Computed values

| compound | space group | system | theory | net spin moment [μ_B/atom] | measured |
|---|---|---|---|---|---|
| distorted inverse spinel lithium copper vanadate | - | (010) plane strained biaxially by -4.5% | r²SCAN | 0.14 | unstrained LiCuVO4 (Imma): saturation moment per atom 0.1643 μB (single crystal, in a saturating field, along c, 1.3 K, pulsed-field magnetisation) |
| Fe20Zn2AlC6 | No. 225 | - | PBE | 1.30 | - |
| L21 Ni2MnSn | - | - | rSCAN | 1.09 | saturation moment per atom 1.012 μB (saturation magnetisation) |
| Cs6Gd4Hg12Tl | No. 71 | - | PBE+U | 0.00 | - |
| CrSBr | Pmmn | at 6 GPa | r2SCAN+rVV10 | 1.00 | CrSBr (orthorhombic layered van der Waals, Pmmn) at ambient pressure: saturation moment per atom 0.9167 μB (single crystal, in a saturating field, magnetization) |
| manganese gallium sulfide | - | nanosheet, in-plane strain: +2.25%, biaxial | PBE | 0.64 | - |
| Zr9Fe7Ga14 | No. 225 | - | PBE | 0.00 | - |
| vanadium(IV) oxide(R) | - | (100) plane strained biaxially by +1.6% | PBEsol | 0.33 | - |